First-principles data

We ran HSE06 on an isolated sheet of ordered In0.5Ga0.5Se (P-3m1) (3 layers) and found that its calculated direct band gap is 1.683 eV.

When a sheet of 3R-WS2 (R3m) (2 layers) is calculated with r2SCAN+D3(BJ), the calculated direct band gap is 1.911 eV. When bulk WS2 (3R, R3m) is measured, the smallest direct gap is 2.06 eV (77 K, A exciton transition energy, exciton binding not added).

When the (100) surface plane of In2O3 (C2/m) (12.9 Å film) is calculated with r2SCAN+D3(BJ), the calculated direct band gap is 1.442 eV. In experiments on bulk In2O3 (Ia-3), the optical gap is 3.7 eV (roughly, the onset of strong absorption, above a weak onset, at an unstated temperature).

When cuprite (Cu2O) is calculated with vdW-DF-C09, the calculated direct band gap is 0.441 eV. Experimentally, it has a band gap of 2.17 eV.

We ran LDA on ordered W0.5Mo0.5O3 (Pm) and found that its calculated direct band gap is 2.235 eV.

When the (11-20) surface plane of CdSnMoO6 (P312) (10.7 Å film) is calculated with HSE06@PBE, the calculated direct band gap is 3.775 eV.

We ran GGA-PBE on the (0001) surface plane of ilmenite-type ZnSnO3 (R-3) (9.5 Å film) and found that its calculated direct band gap is 1.975 eV. Experimentally, bulk ZnSnO3 (R-3) has a band gap of 3.7 eV (powder, optical absorption).

We ran HSE06@PBE on the (100) surface plane of BiSbSe3 (Pnma) (17.4 Å film) and found that its calculated direct band gap is 1.588 eV.